{"formula": "AlAs", "xc": "GGA-PBEsol", "remark": "without LO-TO splitting", "highest-frequency Γ mode without LO–TO splitting [cm^-1]": 353, "lab value": "highest zone-centre phonon 363 cm⁻¹ (zinc blende, Raman)"}